Calculated properties

* W₂Pd₂AgAu (space group No. 74): DFT (r2SCAN) crystallographic density D_x 15.34 g/cc, average nearest-neighbor distance 2.742 angstrom, a 3.925 angstrom, b 3.926 angstrom, cell parameter along the c axis 24.88 angstrom, mean bond length between the Pd site and its 12 nearest neighbours 2.803 angstrom
* Ba₂BiSbO₆ (space group No. 148), under biaxial strain of +0.5% in the (0001) plane: hybrid DFT (HSE06) a 6.098 angstrom, cell parameter along the c axis 14.65 angstrom, crystallographic density D_x 7.409 g/cc, average nearest-neighbor distance 2.186 angstrom, shortest center-to-vertex distance in the Ba coordination polyhedron 2.762 angstrom, distance from Ba to its farthest first-shell neighbor 2.762 angstrom [measured: unstrained Ba2BiSbO6 (R-3): a = 6.059, c = 14.781 Å (diffraction)]
* VFe2 (space group I4/mmm): TPSS (remark: doubtful) electronic density of states near the Fermi level (within about 0.2 eV) 0.611 states/eV per atom, mean magnitude of the group velocity on the Fermi surface 3.731 10⁵ m/s, spin polarisation in the vicinity of the Fermi level 4.90 %, largest on-site spin moment 2.184 Bohr magnetons
* Fe₃CoSi₄ (space group No. 146), under biaxial strain of +1.2% in the (0001) plane: hybrid DFT (HSE06) electronic density of states near the Fermi level (within about 0.2 eV) 0.182 states/eV per atom, spin polarisation in the vicinity of the Fermi level 44.65 %, largest on-site spin moment 1.831 Bohr magnetons
* Mn4Co3Pt (space group P4/mmm): DFT (r2SCAN) C13 143.8 GPa, C33 295.0 GPa, C44 124.0 GPa, largest on-site spin moment 3.598 Bohr magnetons, M_orb for the most magnetic atomic species 0.011 Bohr magnetons, Hill-averaged Poisson ratio 0.275
* CrFeSe₂F₂ (space group No. 6): rev-vdW-DF2 mean bond length between the Cr site and its 3 nearest neighbours 2.090 angstrom
* AsCl₃ (space group No. 148), 6 GPa: rev-vdW-DF2 (remark: without LO-TO splitting) ω_max(Γ) 337 cm⁻¹
* CuCo3Al2 (space group P4/mmm), on the lattice of TiCo3Al2: DFT-LDA theoretical energy band gap 0.00 eV